DFT (PBE) run on hexagonal-diamond Ge (P63/mmc), +3% uniaxial strain along [11-20], other dimensions held finished: mean distance to the nearest neighbour = 2.503 Å, shortest distance from Ge to its first shell of neighbours = 2.503 Å, longest distance from Ge to its first shell of neighbours = 2.524 Å
HSE06@PBE run on Pb₂ZrSnO₆ (#123), lattice fixed to that of Ba₂ZrSnO₆ finished: theoretical band gap = 3.42 eV
DFT (PBE) run on MoTe2 (Pa-3) finished: net magnetic moment = 0.67 μB per atom
PET-OMat-S (machine-learned potential) run on FeCo₃Ni (#8) finished: lowest optical phonon at the zone centre (negative if imaginary) = 133.7 cm⁻¹
RPBE+D3 run on CuGaI₄ (#10) (remark: doubtful: it includes the strain energy of another functional's geometry) finished: formation energy = -0.45 eV per atom
r2SCAN meta-GGA run on Mg₂CdSn₅Se₈ (#6), biaxially strained by +2.4% in the (001) plane finished: theoretical band gap = 1.00 eV
Tersoff (force field) run on Ge3Si7 (R3m), at 1.5 GPa finished: volume = 20.4 Å³ per atom
DFT (PBE) run on Hf₂Fe₂₁C₆ (#225) finished: volume = 10.2 Å³ per atom
GLLB-SC run on ZrPtS₂Se₂, 2D form finished: mean electron effective mass = 0.40 electron masses
DFT (PBE) run on aluminum niobate (#65), uniaxial strain ε = +1% along [001] finished: volume = 10.6 Å³ per atom
r2SCAN meta-GGA run on Ta₂NbN₃ (#143), -2.4% axial strain along [112̄0] at fixed cross-section (remark: doubtful: the average over energy may be far from the value at the Fermi level itself, and can even change the other way) finished: density of states within about 0.4 eV of the Fermi level = 0.107 states/eV per atom
PBE+D3(BJ) run on Mo₄S₄SeTe₃ (#6), ε_biax = +1% in the (001) plane, all other strains zero finished: mean electron effective mass = 0.69 electron masses
r2SCAN meta-GGA run on Ni₃O₄ (#227), biaxially strained by +1% in the (001) plane finished: density of states within about 0.4 eV of the Fermi level = 0.612 states/eV per atom, energy relative to the unstrained cell = 1.298 meV/atom, mean in-plane stress, positive in tension = 2.129 GPa
r2SCAN meta-GGA run on dibarium silicide (#225) (remark: without LO-TO splitting) finished: highest zone-center phonon frequency = 164 cm⁻¹
DFT (PBEsol) run on ZrSi₂C₃ (#156) (remark: doubtful: the gap is so narrow that the bands may be crossed or inverted) finished: theoretical smallest direct gap = 0.049 eV
r2SCAN meta-GGA run on tungsten mononitride (#194) finished: volume = 10.1 Å³ per atom [experiment: WN (P-6m2): volume 10.23 Å³/atom (diffraction)]
DFT (PBE) run on Ag₂Cu₃NiSn₂ (#6), uniaxial strain ε = -1.5% along [010] finished: density of states within about 0.2 eV of the Fermi level = 0.407 states/eV per atom, energy relative to the unstrained cell = 0.774 meV/atom, uniaxial stress, positive in tension = -1.075 GPa
HSE06 hybrid DFT run on NiPO₃, 2D form, lattice fixed to that of TiPO₃ finished: net magnetic moment = 0.40 μB per atom
DFT (PBE) run on L12 MnNi3 (Pm-3m) finished: lattice constant a = 3.566 Å, density = 8.461 g/cm³, mean distance to the nearest neighbour = 2.521 Å, shortest distance from Mn to its first shell of neighbours = 2.521 Å, longest distance from Mn to its first shell of neighbours = 2.521 Å [experiment: a = 3.593 Å (diffraction)]
DFT (PBEsol) run on In₂ScAlO₆ (#123) finished: density = 5.766 g/cm³, mean distance to the nearest neighbour = 2.029 Å, lattice constant a = 3.873 Å, lattice constant c = 7.635 Å, mean distance from the In site to its 12 nearest neighbours = 2.726 Å
DFT (PBEsol) run on Pt₄TiSi₃ (#6), biaxially strained by -0.8% in the (010) plane finished: density of states within about 0.2 eV of the Fermi level = 0.369 states/eV per atom, energy relative to the unstrained cell = 0.371 meV/atom, mean in-plane stress, positive in tension = -0.466 GPa
WC run on Hf₂Zr₂CN₃ (#160) finished: density of states within about 0.2 eV of the Fermi level = 0.283 states/eV per atom
DFT (PBE) run on InNa₇O₄ (#10) finished: formation energy = -0.93 eV per atom
vdW-DF2 run on zinc silicon nitride (#166) finished: bulk modulus = 184 GPa